Crystal & Symmetry & System & Theory & Result & measured \\
\hline
rock-salt SiC & Fm-3m & - & DFT-PBEsol & lattice parameter a 4.037 Å & - \\
Zr$_{4}$PtPd$_{3}$Si$_{4}$ & Pm, monoclinic & Sc-for-Zr substitution (site 2 of 4), 1/8 substitution & DFT-PBE & lattice parameter a 6.649 Å; b lattice parameter 3.919 Å; unit-cell parameter c 7.640 Å; mean dopant–neighbour distance over the 15 closest atoms 3.076 Å; relative variation of the volume per atom 0.032 % & - \\
Fe$_{3}$Co$_{5}$Pt$_{2}$ & P4/mmm, tetragonal & Ga-for-Fe substitution (site 1 of 2), 8.33% Ga substitution & DFT-PBE & lattice parameter a 2.797 Å; unit-cell parameter c 15.75 Å; mean dopant–neighbour distance over the 8 closest atoms 2.473 Å; relative variation of the volume per atom 0.098 % & - \\
ScLaBiAlO6 & R3 & Sn substituting for Al, 1 in 4 & DFT (LDA) & lattice parameter a 5.550 Å; unit-cell parameter c 13.48 Å; mean dopant–neighbour distance over the 6 closest atoms 2.045 Å; relative variation of the volume per atom 2.174 % & - \\
beta-Co & - & substitutional Ni impurity, 1/27 substitution & DFT-PBEsol & lattice parameter a 3.469 Å; mean dopant–neighbour distance over the 12 closest atoms 2.458 Å; relative variation of the volume per atom -0.054 % & - \\
TiGeO$_{4}$ & C2/c, monoclinic & Zr-for-Ti substitution, 1/4 substitution & DFT-r2SCAN & lattice parameter a 6.708 Å; b lattice parameter 10.38 Å; unit-cell parameter c 4.745 Å; mean dopant–neighbour distance over the 8 closest atoms 2.187 Å; relative variation of the volume per atom 2.662 % & - \\
TiRuGe & - & thin (001)-oriented layer, slab thickness of about 12 Å, surface indexed in the ordered cell & DFT-PBEsol & lattice parameter a 3.944 Å; nearest-neighbor distance averaged over all atoms 2.584 Å; out-of-plane distance between the outermost atoms 9.457 Å & - \\
NbSi2 & P3112 & Ta substituting for Nb, 1 in 9 & DFT-r2SCAN & lattice parameter a 4.791 Å; unit-cell parameter c 6.576 Å; mean dopant–neighbour distance over the 10 closest atoms 2.706 Å; relative variation of the volume per atom -0.083 % & - \\
CaCo$_{4}$O$_{8}$ & R-3m, rhombohedral & F-for-O substitution (site 2 of 2), 1/16 substitution & DFT-PBE & lattice parameter a 5.663 Å; unit-cell parameter c 16.35 Å; mean dopant–neighbour distance over the 3 closest atoms 2.011 Å; relative variation of the volume per atom 0.208 % & - \\
Ti$_{3}$CN$_{2}$ & P-3m1, trigonal & - & DFT-PBEsol & lattice parameter a 2.995 Å; unit-cell parameter c 7.331 Å; mass density 5.353 g/cm³; nearest-neighbor distance averaged over all atoms 2.109 Å; closest atom–atom distance 2.102 Å & - \\
wolframite-type ScTaO$_{4}$ & - & Zr-for-Sc substitution, 1/4 substitution & DFT-r2SCAN & lattice parameter a 4.823 Å; b lattice parameter 5.706 Å; unit-cell parameter c 5.139 Å; mean dopant–neighbour distance over the 6 closest atoms 2.120 Å; relative variation of the volume per atom 1.153 % & - \\
CsSb$_{2}$S$_{4}$ & P-1, triclinic & - & DFT-PBE & lattice parameter a 6.726 Å; b lattice parameter 7.069 Å; unit-cell parameter c 9.806 Å; mass density 3.752 g/cm³; nearest-neighbor distance averaged over all atoms 2.556 Å; mean Cs–neighbor distance (9 nearest neighbors) 3.712 Å & a = 6.367 Å (experimental cell quoted from ICSD, on the paper's own axes) \\
NaCoF$_{4}$ & Cmmm, orthorhombic & O-for-F substitution (next to 1 Co), 25% O substitution & DFT-PBEsol & lattice parameter a 6.778 Å; b lattice parameter 7.083 Å; unit-cell parameter c 3.099 Å; average distance from the dopant site to its nearest neighbor 1.608 Å; relative variation of the volume per atom -2.787 % & - \\
ZnSnN$_{2}$ & R3m, rhombohedral & Al-for-Sn substitution, 1/7 substitution & DFT-PBE & lattice parameter a 3.378 Å; unit-cell parameter c 16.56 Å; mean dopant–neighbour distance over the 4 closest atoms 1.932 Å; relative variation of the volume per atom -3.160 % & - \\
Mg$_{2}$PCl & R3m, rhombohedral & - & DFT-PBE & lattice parameter a 4.251 Å; unit-cell parameter c 19.94 Å & - \\
TiO2 & - & (110) film, about 10 Å thick & DFT-PBE & lattice parameter a 2.965 Å; b lattice parameter 6.571 Å; nearest-neighbor distance averaged over all atoms 1.901 Å; out-of-plane distance between the outermost atoms 9.012 Å & - \\
YScGa4N6 & Cm & Zn substituting for Ga (site 2 of 2), 25% Zn & DFT-PBEsol & lattice parameter a 5.805 Å; b lattice parameter 10.16 Å; unit-cell parameter c 5.195 Å; mean dopant–neighbour distance over the 4 closest atoms 1.997 Å; relative variation of the volume per atom 0.734 % & - \\
Mo$_{2}$Se$_{2}$TeS & - & nanosheet & DFT-PBE & lattice parameter a 6.588 Å; b lattice parameter 6.853 Å; out-of-plane distance between the outermost atoms 3.794 Å & - \\
Na$_{3}$BiO$_{4}$ & P2/c, monoclinic & - & DFT-r2SCAN & lattice parameter a 5.828 Å; b lattice parameter 6.665 Å; unit-cell parameter c 5.655 Å & a = 5.871, b = 6.696 Å (diffraction, on the paper's own axes) \\
BaNi2As2 & C2/m & - & DFT-PBE & lattice parameter a 12.45 Å; b lattice parameter 4.169 Å; unit-cell parameter c 4.182 Å; mass density 6.553 g/cm³; nearest-neighbor distance averaged over all atoms 2.571 Å; interaxial angle β in the conventional cell 109.2 degrees & - \\
YRh$_{2}$Ge$_{2}$ & I4/mmm, tetragonal & - & DFT-r2SCAN & lattice parameter a 4.109 Å; unit-cell parameter c 10.30 Å & a = 4.103, c = 10.207 Å (CeAl2Ga2 type) \\
TaW$_{2}$CN$_{2}$ & Cm, monoclinic & P-for-N substitution (next to 3 Ta and 3 W), 16.7% P substitution & DFT-PBE & lattice parameter a 7.770 Å; b lattice parameter 2.972 Å; unit-cell parameter c 5.912 Å; mean dopant–neighbour distance over the 6 closest atoms 2.353 Å; relative variation of the volume per atom 5.063 % & - \\
simple cubic Ge & - & - & DFT-PBEsol & lattice parameter a 2.668 Å; mass density 6.350 g/cm³; nearest-neighbor distance averaged over all atoms 2.668 Å; closest atom–atom distance 2.668 Å & Ge (α, Fd-3m): density = 5.32 g/cm³ \\
ordered Ta$_{0.5}$Nb$_{0.5}$P & Imm2, orthorhombic & - & DFT-r2SCAN & lattice parameter a 3.324 Å; b lattice parameter 6.643 Å; unit-cell parameter c 5.760 Å & - \\
Cs2InBiCl6 & Fm-3m & - & DFT-PBE & lattice parameter a 11.48 Å; mass density 3.524 g/cm³; nearest-neighbor distance averaged over all atoms 3.028 Å; mean Cl–neighbor distance (2 nearest neighbors) 2.870 Å & - \\
Ti3C2Ge & P63/mmc & Zr substituting for Ti (3-fold site), 16.7% Zr & DFT-r2SCAN & lattice parameter a 3.137 Å; unit-cell parameter c 18.05 Å; mean dopant–neighbour distance over the 3 closest atoms 2.223 Å; relative variation of the volume per atom 4.218 % & - \\
Sr4AlTaO8 & C2/m & - & DFT-PBE & lattice parameter a 13.26 Å; b lattice parameter 3.949 Å; unit-cell parameter c 7.834 Å; interaxial angle β in the conventional cell 107.2 degrees & - \\
GeSSe & P3m1, trigonal & - & PBE+D3(BJ) & lattice parameter a 3.512 Å; unit-cell parameter c 5.840 Å; mass density 4.890 g/cm³; nearest-neighbor distance averaged over all atoms 2.481 Å; average spacing between neighboring layers 5.840 Å & GeSSe (α): density = 4 g/cm³ \\
ordered Sc$_{0.5}$Al$_{0.5}$N & Pmn2$_{1}$, orthorhombic & - & DFT-PBE & lattice parameter a 3.338 Å; b lattice parameter 5.982 Å; unit-cell parameter c 4.892 Å & - \\
Sn5SiGe6 & P31m & - & DFT-r2SCAN & lattice parameter a 7.360 Å; unit-cell parameter c 7.001 Å & - \\
PbGeO$_{4}$ & Cmmm, orthorhombic & Sb-for-Pb substitution, 1/4 substitution & DFT-PBE & lattice parameter a 6.706 Å; b lattice parameter 6.796 Å; unit-cell parameter c 3.178 Å; mean dopant–neighbour distance over the 6 closest atoms 2.045 Å; relative variation of the volume per atom -0.802 % & - \\
ordered Ge$_{0.5}$Si$_{2.5}$N$_{4}$ & Pm, monoclinic & C-for-N substitution (site 5 of 8), 12.5% C substitution & DFT-r2SCAN & lattice parameter a 7.736 Å; b lattice parameter 2.971 Å; unit-cell parameter c 7.767 Å; mean dopant–neighbour distance over the 3 closest atoms 1.804 Å; relative variation of the volume per atom 2.710 % & - \\